DFT-PBEsol run on B1 LaSb, +1% biaxial strain in the (001) plane (remark: without LO-TO splitting) finished: highest Γ-point phonon frequency = 135 cm^-1
WC run on ordered Ta0.5Nb0.5As in R-3m, rhombohedral finished: density of states within about 0.2 eV of the Fermi energy = 0.877 states/eV per atom, ⟨v_F⟩ = 4.845 10⁵ m/s
PBE+D3(BJ) run on PtTaSe4 in C2/m, monoclinic finished: average volume per atom = 22 Å3/atom
DFT (LDA) run on In2AlGaSSe3 in P3m1, +0.8% uniaxial strain along [1-100] finished: conduction-band effective mass = 0.11 m_0
DFT-PBEsol run on ordered Zr0.125Ti0.875Si in Pmmm, orthorhombic finished: average volume per atom = 15 Å3/atom
DFT (LDA) run on TiCoO2Br2, sheet, -1% uniaxial strain in its plane, at right angles to a shortest lattice vector finished: maximum site-projected spin moment = 2.386 μB
DFT-PBEsol run on Ga2InN2Sb in Imm2, orthorhombic finished: mass per unit volume = 6.612 g/cm³, mean nearest-neighbor separation = 2.149 angstrom, cell length a = 3.200 angstrom, b-axis length = 12.11 angstrom, lattice parameter c = 5.236 angstrom, ⟨d⟩ from the N site to its 4 NNs = 2.051 angstrom
PET-OMat-S (machine-learned potential) run on Co2RhAl in Immm finished: frequency of the lowest Γ-point optical mode (negative values denote imaginary frequencies) = 69.17 cm^-1
DFT-PBEsol run on MgCdZn2O4 in P3m1, P3m1 order with 40% unlike pairs finished: cell length a = 3.316 angstrom, lattice parameter c = 10.82 angstrom, mass per unit volume = 5.343 g/cm³, mean nearest-neighbor separation = 1.991 angstrom
DFT-PBEsol run on Ca6N2PSb in P4/mmm finished: conduction-band effective mass = 0.20 m_0
DFT-PBEsol run on Fe2Pt3PdNi2 in Pmm2 finished: ΔH_f = -0.1 eV per atom
MACE-MPA-0 (machine-learned potential) run on Ni8PtMn3 in C2/m, monoclinic finished: ΔH_f = -0.2 eV per atom
r²SCAN+rVV10 run on CdI2-type HfSe2 (remark: without LO-TO splitting) finished: highest Γ-point phonon frequency = 222 cm^-1
DFT-PBE run on ordered Sn0.25Si0.25Ge0.5 in C2/m, monoclinic, +2% biaxial strain in the (001) plane finished: average volume per atom = 26 Å3/atom
SevenNet-l3i5+D3(BJ) (machine-learned potential) run on Pb2ZrTiO6 in Imm2 finished: frequency of the lowest Γ-point optical mode (negative values denote imaginary frequencies) = -81.66 cm^-1
DFT-PBE run on Li in Fm-3m finished: mass per unit volume = 0.573 g/cm³, mean nearest-neighbor separation = 3.053 angstrom, cell length a = 4.318 angstrom, ⟨d⟩ from the Li site to its 12 NNs = 3.053 angstrom [experiment: density 0.5445 g/cm³ (ccp, 78 K), a = 4.41 Å (fcc (A1), 79 K, formed by deformation at 80 K)]
DFT-PBE run on Sn2Pb2S2TeSe in Pmm2, orthorhombic, +1% biaxial strain in the (001) plane finished: strain energy = 1.265 meV atom⁻¹, average in-plane normal stress (+ tensile, − compressive) = 0.715 GPa
r²SCAN+D3(BJ) run on ReWS4 in P21/m, monoclinic finished: shortest bond length from W to its first coordination sphere = 2.386 angstrom, maximum distance from W to its first-shell neighbors = 2.755 angstrom
DFT-PBE run on PtZrPb3S7 in I4mm, tetragonal (remark: doubtful: it includes the strain energy of another functional's geometry) finished: ΔH_f = -0.5 eV per atom
mBJ run on CdMgSiGeO6 in R3, rhombohedral finished: conduction-band effective mass = 0.40 m_0
HSE06@PBE run on C in Fd-3m, cubic finished: calculated E_g^dir = 6.925 eV [experiment: smallest direct gap 7.02 eV (diamond, single crystal, 295 K, reflectance)]
DFT-PBEsol run on ordered Sc0.5In0.5N in I41/amd, tetragonal, at 10 GPa finished: average volume per atom = 11 Å3/atom
PET-MAD-S 1.6 (machine-learned potential) run on hexagonal close-packed La, -1.2% uniaxial strain along [11-20] (remark: doubtful: it relaxed to a cell whose proportions differ from the given one's by over 8%) finished: average volume per atom = 37 Å3/atom [experiment: unstrained La (Fm-3m): volume 37.03 Å³/atom (diffraction)]
DFT-PBEsol run on BaPt5 in P6/mmm, -0.5% biaxial strain in the (11-20) plane finished: strain perpendicular to the (11-20) plane = 0.548 %
r²SCAN+rVV10 run on NiCo3Mn in R3m, rhombohedral finished: density of states within about 0.2 eV of the Fermi energy = 0.701 states/eV per atom, spin polarization around the Fermi energy = -59.03 %, maximum site-projected spin moment = 3.517 μB
WC run on In2Al2N3P in Pmm2, +2.25% biaxial strain in the (001) plane finished: calculated bandgap = 0.0 eV
DFT (LDA) run on antifluorite PbMg2, on the lattice of Mg2Sn finished: incompressibility = 52 GPa [experiment: unstrained PbMg2 (Fm-3m): bulk modulus 38.6 GPa (Voigt average from measured stiffnesses)]
DFT (LDA) run on MoWS2Te2 in P-6m2, hexagonal, +0.8% biaxial strain in the (10-10) plane finished: strain energy = 0.717 meV atom⁻¹, average in-plane normal stress (+ tensile, − compressive) = 0.931 GPa
DFT-PBEsol run on RuAgCo in I4mm, tetragonal finished: density of states within about 0.2 eV of the Fermi energy = 1.137 states/eV per atom, ⟨v_F⟩ = 2.784 10⁵ m/s, spin polarization around the Fermi energy = -5.20 %, maximum site-projected spin moment = 0.184 μB
rSCAN run on Bi2Sb4Te9, sheet, +1% biaxial strain in its plane finished: conduction-band effective mass = 0.11 m_0
HSE06@PBE run on SrKCO3F in P-6m2, hexagonal, +0.75% uniaxial strain along [0001] finished: calculated bandgap = 6.0 eV [experiment: unstrained SrKCO3F (P-6m2): optical gap 6.36 eV (single crystal, UV transmission cut-off wavelength)]
DFT-PBE run on CoAg2Cu in P-6m2, -0.5% biaxial strain in the (0001) plane finished: strain perpendicular to the (0001) plane = 0.411 %